Simulation summary

- BaPtInSn2 [Imm2, orthorhombic], +1.6% biaxial strain in the (001) plane, other dimensions held: PET-OMAD-S (machine-learned potential) lowest optical phonon at the zone centre (negative if imaginary) 49.19 cm⁻¹
- zinc-blende ZnS, +6.75% shear strain between [110] and [001]: PBEsol lowest optical phonon at the zone centre (negative if imaginary) 272.3 cm⁻¹, mean electronic relative permittivity 6.111, long-wavelength refractive index (mean over directions) 2.472 [measured: unstrained ZnS (zincblende, F-43m): electronic permittivity 5; unstrained ZnS (β, cubic, F-43m): refractive index 2.368 (single crystal, at 589 nm)]
- A15 V3Ga [Pm-3n], +1.8% shear strain between [110] and [001]: PET-MAD-S 1.6 (machine-learned potential) energy relative to the unstrained cell 0.570 meV/atom, shear stress 0.742 GPa
- Ca3InN [Pm-3m]: r2SCAN (remark: doubtful: two programs disagree under PBEsol) resistivity at 300 K 27.3 μΩ cm
- Ba2Sn3O8 [C2/m, monoclinic], +1.5% biaxial strain in the (001) plane: PBEsol energy relative to the unstrained cell 2.751 meV/atom, mean in-plane stress, positive in tension 1.798 GPa
- Rb3SbSe4 [I-43m, cubic]: BEEF-vdW volume 38.7 Å³ per atom
- Ba2PbSnO6 [C2/m, monoclinic]: r2SCAN calculated band gap 0.66 eV
- Ca2Zn2GeSn [P-6m2, hexagonal]: optB88-vdW volume 23.7 Å³ per atom
- AgAuS2 [C2/m], -1% uniaxial strain along [100]: LDA lowest optical phonon at the zone centre (negative if imaginary) 61.54 cm⁻¹
- Ta5Co [Cmmm, orthorhombic]: r²SCAN+rVV10 net magnetic moment 0.14 μB per atom
- 2H delafossite CuAlO2, at 4 GPa: PET-MAD-S 1.6 (machine-learned potential) volume 9.7 Å³ per atom [measured: CuAlO2 (P63/mmc) at ambient pressure: volume 9.99 Å³/atom (diffraction)]
- InGaBi2S2 [Cm, monoclinic]: LDA lowest optical phonon at the zone centre (negative if imaginary) 44.22 cm⁻¹
- PrInSe2 [Amm2]: r2SCAN density of states within about 0.2 eV of the Fermi level 0.781 states/eV per atom, mean Fermi velocity 1.267 10⁵ m/s, spin polarisation near the Fermi level 77.84 %, largest spin moment on one atom 2.045 μB
- Al2O3 [P63/mmc, hexagonal], at 4 GPa: PBEsol volume 8.9 Å³ per atom [measured: Al2O3 (R-3c) at ambient pressure: volume 8.50 Å³/atom (diffraction)]
- ZnTe [F-43m], +1.2% uniaxial strain along [001]: HSE06 calculated band gap 2.19 eV [measured: unstrained ZnTe (cubic, F-43m): band gap 2.26 eV (300 K)]
- Nb2S5 [Fdd2, orthorhombic]: mBEEF (remark: doubtful: it includes the strain energy of another functional's geometry) formation energy -0.71 eV per atom
- quaternary Heusler MnCoNiSn: HISS net magnetic moment 1.53 μB per atom [measured: saturation moment per atom 1.2 μB (5 K, magnetisation isotherm to 50 kOe)]
- Hf3MoC4 [Cmmm, orthorhombic]: r2SCAN density of states within about 0.2 eV of the Fermi level 0.363 states/eV per atom
- MoVS2Se2 [P3m1, trigonal], at 4 GPa: HSE06+D3(BJ) net magnetic moment 0.17 μB per atom
- Sc2ZrIn [P4/mmm], +1% biaxial strain in the (001) plane: PET-OMAD-S (machine-learned potential) (remark: doubtful: it relaxed to a cell whose proportions differ from the given one's by over 8%) energy relative to the unstrained cell 0.661 meV/atom, mean in-plane stress, positive in tension 0.502 GPa
- BaAg2Br8 [I422, tetragonal], +1% uniaxial strain along [110]: PBEsol (remark: without LO-TO splitting) highest zone-center phonon frequency 215 cm⁻¹
- GaOCl [P21/m]: r²SCAN+D3(BJ)-ATM+SOC volume 18.3 Å³ per atom
- Ru2RhPt [P2/m, monoclinic]: optB86b-vdW (remark: doubtful: the average over energy may be far from the value at the Fermi level itself, and can even change the other way) density of states within about 0.2 eV of the Fermi level 1.252 states/eV per atom
- BaPd2Al [Pmmn, orthorhombic]: PBEsol formation energy -0.71 eV per atom
- MgV2O5 [Cmcm, orthorhombic]: HISS largest spin moment on one atom 0.792 μB
- ZrPtSi [Pnma, orthorhombic]: r2SCAN shear modulus (Hill average) 109.1 GPa, Young's modulus (Hill average) 276.3 GPa, Poisson's ratio (Hill average) 0.266, longitudinal speed of sound in a polycrystal 5.671 km/s, transverse speed of sound in a polycrystal 3.203 km/s, elastic Debye temperature 417.8 K
- MgSc2HfN4 [P2/m, monoclinic], +3% uniaxial strain along [100], other dimensions held: HSE06 calculated smallest direct gap 0.703 eV
- Ga5AsSb4 [Imm2, orthorhombic]: r2SCAN lowest optical phonon at the zone centre (negative if imaginary) 51.81 cm⁻¹, mean lattice thermal conductivity at 300 K 20.58 W/(m K), mean lattice thermal conductivity at 300 K with a single isotope of each element 20.92 W/(m K)
- LaCoP [I41md, tetragonal], -1.6% biaxial strain in the (001) plane: r²SCAN+SOC calculated band gap 0.00 eV
- SbGeSi6 [R3, rhombohedral]: r2SCAN formation energy 0.26 eV per atom
- TlInBi2O8 [C2/m, monoclinic]: PBEsol highest zone-centre vibration of the computed cell 646.5 cm⁻¹
- YAuSn [P63mc, hexagonal]: HSE06 formation energy -0.94 eV per atom